Computed values

DFT-r2SCAN predicts that monoclinic LaAgRu4O12 in #12 has a ρ_calc of 5.97 g cm⁻³, a decomposition energy ΔEd (compound minus competing phases) of -10 meV per atom and an E_coh of 5.07 eV atom⁻¹.
HSE06+D3 predicts that tetragonal Zn2TeSe in #122 has a net spin moment of 0.0 Bohr magnetons per atom.
DFT-r2SCAN gives monoclinic Sc17Ti18N36 in #12 a net spin moment of 0.0 Bohr magnetons per atom.
r²SCAN+rVV10 predicts that KOsCl6 in R-3 has a ρ_calc of 3.68 g cm⁻³, a decomposition energy ΔEd (compound minus competing phases) of 10 meV per atom and an E_coh of 3.31 eV atom⁻¹.
DFT-r2SCAN predicts that orthorhombic GeSiO4 in #20 has a heat of formation of -2.4 eV atom⁻¹.
Boltzmann equation in r²SCAN, with Tc's mass set to 55 predicts that tetragonal TcAlSi in #129 (temperature: 300, grain: 20, mass of: Tc, mass: 55.0) has a direction-averaged κL (20 nm grains, 300 K, r²SCAN phonon BTE, one element's mass changed) of 14.10 W/mK.
anisotropic Eliashberg theory in r²SCAN predicts that Zr6N5 in C2/m has a superconducting transition temperature from anisotropic Eliashberg theory with the r2SCAN functional of 4.6 K.
r²SCAN with independent particles and G0W0's gap, where absorption reaches 1 per μm predicts that tetragonal ZnAl2Te4 (zinc aluminum telluride) in #121 (gap: G0W0, wavelength: 193, thickness: 500) has a threshold energy hν for an absorption coefficient of 1 per micron of 2.93 eV.
DFT-r2SCAN gives SiB2S3 in R-3m a cell volume per atom of 22 Å³ per atom.
DFT-r2SCAN predicts that Ba4SrRh2Pd2Ge4H5F in Imm2 has a K0 of 51 GPa.
r²SCAN+rVV10 gives Cs5SnBi2P in Pnma (temperature: 300) a lattice thermal conductivity along the most conductive direction at 300 K (BTE, r2SCAN) of 0.32 W/mK, a r2SCAN-BTE orientationally averaged lattice thermal conductivity at 300 K in the isotopically pure limit of 0.27 W/mK, a relative weight of four-phonon processes in the scattering of heat-conducting phonons at 300 K (r2SCAN Boltzmann transport) of 15.6 %, a r2SCAN BTE mean free path Λ50 at 50% thermal conductivity accumulation at 300 K of 8.2 nm, a lattice contribution to the thermal conductivity along a at 300 K (Boltzmann transport, r2SCAN functional) of 0.22 W/mK and a lattice thermal conductivity along the b axis at 300 K (BTE, r2SCAN) of 0.32 W/mK.
r²SCAN+rVV10 predicts that Mg2HfN2 in P-3m1 has a K0 of 127 GPa.
DFT-r2SCAN gives tetragonal Co4Ni4Pd in #139 a cell volume per atom of 11 Å³ per atom.
r²SCAN+rVV10, from the optical spectrum gives trigonal CaIn2Se3 in #164 a Drude plasma energy ħω_p of 1.79 eV.
DFT-r2SCAN predicts that rhombohedral CaGeO3 (calcium metagermanate) in #148 has a cell volume per atom of 12 Å³ per atom. In the lab, CaGeO3 (Pnma) shows a volume of 10.32 Å³/atom (diffraction).
DFT-r2SCAN gives cubic BaLaVMoO6 in #216 a ρ_calc of 6.83 g cm⁻³, a decomposition energy ΔEd (compound minus competing phases) of 82 meV per atom, an E_coh of 6.23 eV atom⁻¹ and a N(EF) of 0.26 per eV per atom.
DFT-r2SCAN predicts that orthorhombic Zr5N4 in #65 has a net spin moment of 0.0 Bohr magnetons per atom.
DFT-r2SCAN gives hexagonal Na2Pt3Sb in #194 a net spin moment of 0.0 Bohr magnetons per atom.
HSE06+D3 gives tetragonal CuAlGe2P4 in #121 a computed Eg^dir of 1.16 eV, a computed band gap including spin-orbit coupling of 0.94 eV, a ρ_calc of 3.97 g cm⁻³ and a decomposition energy ΔEd (compound minus competing phases) of 11 meV per atom.
DFT-r2SCAN gives the orthorhombic AgGe2P3(1 1 1) surface in #36 (remark: perhaps lowered by a distortion) a surface energy of 0.6 J/m2.
Boltzmann equation in PET-MAD, on a structure that the potential relaxed and DFT didn't predicts that orthorhombic YWN3 in #60 (temperature: 300) has an average lattice thermal conductivity at 300 K from the Boltzmann transport equation with a machine-learned potential of 4.88 W/mK, a lattice contribution to the thermal conductivity at 300 K, maximum over all directions (Boltzmann transport, machine-learnt potential) of 7.59 W/mK, a Boltzmann-transport lattice thermal conductivity κl along the poorest-conducting direction at 300 K from a machine-learned force field of 3.30 W/mK, a ratio of largest to smallest principal lattice thermal conductivity at 300 K from the phonon Boltzmann equation with a machine-learnt potential of 2.30, an isotropic average of κl at 300 K in the absence of isotopic disorder (MLFF-based Boltzmann transport calculation) of 4.89 W/mK and an average fractional linewidth Γ/ω at T = 300 K from the phonon BTE with an ML potential of 1.67 %.
MPB, on r²SCAN+rVV10 with the gap of HSE06 predicts that orthorhombic NbON (niobium oxynitride) in #29 has a min. pitch of two adjacent waveguides operating at 633 nm of 508 nm.
DFT-PBEsol predicts that the monoclinic La2Si2N4S(0 0 1) surface in #4 has a surface energy of 1.0 J/m2.
DFT-r2SCAN predicts that the wolframite-type magnesium molybdate(1 1 0) surface has a surface energy of 0.7 J/m2.